Simulation summary

According to HSE06, Mg3ZnSi2O8 (#8) (uniaxially strained by +3% along [001]) (remark: without LO-TO splitting) has a highest zone-center phonon of 855 cm⁻¹.

According to r2SCAN, CdIn2Se4 (#121) (remark: without LO-TO splitting) has a highest zone-center phonon of 213 cm⁻¹.

At the PET-OMat-S+D3(BJ) (machine-learned potential) level, Au2N2C2SO (Pm) (+3% biaxial strain in the (001) plane, other dimensions held) (remark: without LO-TO splitting) shows a highest zone-center phonon of 2226 cm⁻¹.

At the PET-MAD-S 1.6 (machine-learned potential) level, In4P3Bi (Amm2) (on the lattice of In4As3Bi) (remark: without LO-TO splitting) shows a highest zone-center phonon of 279 cm⁻¹.

At the PET-OMAD-S (machine-learned potential) level, Ru7Ir (#187) (remark: without LO-TO splitting) shows a highest zone-center phonon of 256 cm⁻¹.

At the MACE-MPA-0+D3(BJ) (machine-learned potential) level, Cs2SrMg2S4 (#12) ((001)-plane biaxial strain: +1.6%, cell clamped out of plane) (remark: without LO-TO splitting) shows a highest zone-center phonon of 347 cm⁻¹.

According to r2SCAN, half-Heusler TiCoAs (at 16 GPa) (remark: without LO-TO splitting) has a highest zone-center phonon of 333 cm⁻¹.

At the PBEsol level, wolframite-type InNbO4 (remark: without LO-TO splitting) shows a highest zone-center phonon of 791 cm⁻¹. As measured, it has a highest zone-centre phonon of 817 cm⁻¹ (powder, Raman spectroscopy).

At the PET-OMat-S (machine-learned potential) level, CuIn2PS2 (#119) (remark: without LO-TO splitting) shows a highest zone-center phonon of 316 cm⁻¹.

At the LDA level, RhAlBr6 (#5) (remark: without LO-TO splitting) shows a highest zone-center phonon of 326 cm⁻¹.

According to r2SCAN, Ga2BP3 (#156) (biaxially strained by -0.75% in the (0001) plane) (remark: without LO-TO splitting) has a highest zone-center phonon of 727 cm⁻¹.

At the rVV10 level, Au2SiSe3 (#36) (remark: doubtful: it relaxed to a cell whose proportions differ from the given one's by over 8%; without LO-TO splitting) shows a highest zone-center phonon of 404 cm⁻¹.

At the HSE06 level, Mg6SeTe5 (#146) (biaxially strained by +3% in the (10-10) plane) (remark: without LO-TO splitting) shows a highest zone-center phonon of 266 cm⁻¹.

According to r2SCAN, CaWO4 (#13) (biaxially strained by -1.6% in the (100) plane) (remark: without LO-TO splitting) has a highest zone-center phonon of 914 cm⁻¹. In the lab, unstrained CaWO4 (scheelite, I41/a) shows a highest zone-centre phonon of 912 cm⁻¹ (single crystal, Raman, Ag mode).

According to PBEsol, TlPS2Se2 (#1) (remark: without LO-TO splitting) has a highest zone-center phonon of 521 cm⁻¹.

According to r2SCAN, CrAlCl6 (#148) (remark: without LO-TO splitting) has a highest zone-center phonon of 338 cm⁻¹.